Computed values

With GW (G0W0@HSE06), we obtain for ordered Mg0.5Cd0.25Zn0.25Se (space group Pmm2) a calculated band gap of 3.22 eV. With PBEsol, we obtain for NiAl5 (space group P-3m1) a mean atomic volume of 14.8 Å^3/atom. Calculations on MgZn2S2Se (space group Imm2) with PBEsol yield a polycrystalline shear wave velocity of 2.536 km/s and an elastic-constant Debye temperature T_D of 305.4 K. Calculations on Ca3PtO4 (space group I4/mmm) with MVS yield a m_e* of 0.83 mₑ. Calculations on Mg2La3Ag (space group P4/mmm) with PET-OMat-S (machine-learned potential) yield a mean atomic volume of 30.2 Å^3/atom. Calculations on HfScZn2 (space group Fm-3m) with vdW-DF3-opt1 yield a formation energy from the elements of -0.29 eV per atom. With HSE06, we obtain for B20 ruthenium monosilicide (ε_[001] = +3%, uniaxial) a calculated band gap of 0.58 eV. Measurements on unstrained RuSi (P213) find a band gap of 0.31 eV (activated resistivity). With r2SCAN, we obtain for In3Al2AsSb4 (space group R3m) (at 3 GPa) a mean atomic volume of 29.8 Å^3/atom. With SCAN, we obtain for Sr2HfAlO6 (space group Fm-3m) a mean atomic volume of 12.2 Å^3/atom. With r2SCAN, we obtain for Ge3S2Se (space group C2/c) an average of the 6 shortest interatomic distances from the Ge site of 2.750 Å. Calculations on GdInAl3 (space group I4mm) with r2SCAN (remark: not the ground state) yield a lowest optical phonon frequency at Γ (imaginary shown as negative) of 65.26 cm-1. Calculations on MgLa3O (space group Pm-3m) with r2SCAN yield a Drude plasma energy ħω_p averaged over directions of 4.361 eV and a bulk resistivity × MFP, directional mean of 13.70 10⁻¹⁶ Ω m².